1. Sr8VGe2O14 [C2]: PBE+U unit-cell parameter a 19.12 angstrom, b lattice parameter 5.793 angstrom, length of lattice vector c 7.408 angstrom, angle β between the conventional lattice vectors a and c 109.3 deg
2. AuAlO2 [R-3m], at 1.5 GPa: DFT (PBE) unit-cell parameter a 2.861 angstrom, length of lattice vector c 18.92 angstrom, density 9.509 g/cm3, average nearest-neighbor distance 2.121 angstrom, shortest O nearest-neighbour distance 1.916 angstrom, longest O–neighbour distance in the first coordination sphere 1.916 angstrom
3. Li5VO4F [Cm]: PBE+U unit-cell parameter a 9.409 angstrom, b lattice parameter 4.000 angstrom, length of lattice vector c 5.792 angstrom, angle β between the conventional lattice vectors a and c 108.2 deg
4. Te2As2S [C2/m], +2.4% (100) biaxial strain: PBE+D3(BJ) unit-cell parameter a 13.20 angstrom, b lattice parameter 3.959 angstrom, length of lattice vector c 9.871 angstrom, density 5.698 g/cm3, average nearest-neighbor distance 2.637 angstrom, shortest Te nearest-neighbour distance 2.695 angstrom
5. rock-salt hafnium nitride: DFT (PBEsol) unit-cell parameter a 4.497 angstrom, density 14.06 g/cm3, average nearest-neighbor distance 2.248 angstrom, shortest N nearest-neighbour distance 2.248 angstrom, longest N–neighbour distance in the first coordination sphere 2.248 angstrom [observed: a = 4.524 Å (B1 (NaCl)), density 13.8 g/cm³]
6. CoNiCuAl [F-43m]: DFT (PBEsol) (remark: not the ground state) unit-cell parameter a 5.640 angstrom, density 7.705 g/cm3, average nearest-neighbor distance 2.442 angstrom
7. ordered NiPtGe0.5Si1.5 [Pm], under uniaxial strain of +0.8% in the [010] direction: DFT (PBE) unit-cell parameter a 5.427 angstrom, b lattice parameter 3.569 angstrom, length of lattice vector c 5.908 angstrom, density 9.640 g/cm3, average nearest-neighbor distance 2.379 angstrom, shortest Si nearest-neighbour distance 2.355 angstrom
8. orthorhombic sodium hydroxide, under uniaxial strain of -0.5% in the [100] direction: DFT (PBE) unit-cell parameter a 3.419 angstrom, b lattice parameter 11.62 angstrom, length of lattice vector c 3.426 angstrom, density 1.952 g/cm3, average nearest-neighbor distance 1.426 angstrom, shortest Na nearest-neighbour distance 2.337 angstrom [observed: NaOH (alpha, orthorhombic, Cmcm): a = 3.404 Å (300 K, Cmcm setting, synchrotron powder X-ray diffraction, on the paper's own axes); unstrained NaOH (Cmcm): density 2.03 g/cm³]
9. HfZr2N3 [P21/m]: DFT (PBE) unit-cell parameter a 5.612 angstrom, b lattice parameter 3.232 angstrom, length of lattice vector c 7.927 angstrom, density 9.307 g/cm3, average nearest-neighbor distance 2.262 angstrom, angle β between the conventional lattice vectors a and c 90.05 deg
10. CoCuAl2 [P4/mmm], at 2.5 GPa: DFT (PBE) unit-cell parameter a 2.872 angstrom, length of lattice vector c 5.960 angstrom, density 5.960 g/cm3, average nearest-neighbor distance 2.491 angstrom, shortest Al nearest-neighbour distance 2.463 angstrom, longest Al–neighbour distance in the first coordination sphere 3.172 angstrom
11. PtPdSi2 [Pmn21]: DFT (LDA) unit-cell parameter a 3.527 angstrom, b lattice parameter 5.542 angstrom, length of lattice vector c 5.956 angstrom, density 10.20 g/cm3, average nearest-neighbor distance 2.415 angstrom, shortest Pt nearest-neighbour distance 2.421 angstrom
12. ordered Sn0.5Ge0.25Si0.25 [Pm]: DFT (PBE) unit-cell parameter a 7.498 angstrom, b lattice parameter 4.323 angstrom, length of lattice vector c 14.18 angstrom, density 4.887 g/cm3, average nearest-neighbor distance 2.563 angstrom, angle β between the conventional lattice vectors a and c 90.17 deg
13. ordered Mg0.5Zn0.5O [P3m1], under uniaxial strain of +3% in the [0001] direction: DFT (PBEsol) unit-cell parameter a 3.238 angstrom, length of lattice vector c 5.284 angstrom, density 4.212 g/cm3, average nearest-neighbor distance 1.978 angstrom, shortest Mg nearest-neighbour distance 1.968 angstrom, longest Mg–neighbour distance in the first coordination sphere 2.000 angstrom
14. WMoN [Imma]: DFT (PBEsol) unit-cell parameter a 4.176 angstrom, b lattice parameter 4.212 angstrom, length of lattice vector c 8.145 angstrom, density 13.62 g/cm3, average nearest-neighbor distance 2.102 angstrom, shortest W nearest-neighbour distance 2.098 angstrom
15. tetragonal lead titanate [P4mm], +1% (001) biaxial strain: DFT (PBEsol) unit-cell parameter a 3.907 angstrom, length of lattice vector c 4.106 angstrom, density 8.028 g/cm3, average nearest-neighbor distance 2.008 angstrom, shortest O nearest-neighbour distance 1.783 angstrom, longest O–neighbour distance in the first coordination sphere 1.977 angstrom [observed: unstrained PbTiO3 (perovskite, P4mm): density 8.014 g/cm³ (from unit-cell volume); unstrained PbTiO3 (tetragonal perovskite (E2_1), P4mm): a = 3.9, c = 4.14 Å]
16. Ti2HfCN2 [P3m1]: DFT (PBEsol) unit-cell parameter a 3.082 angstrom, length of lattice vector c 7.485 angstrom, density 8.476 g/cm3, average nearest-neighbor distance 2.152 angstrom, shortest C nearest-neighbour distance 2.152 angstrom, longest C–neighbour distance in the first coordination sphere 2.219 angstrom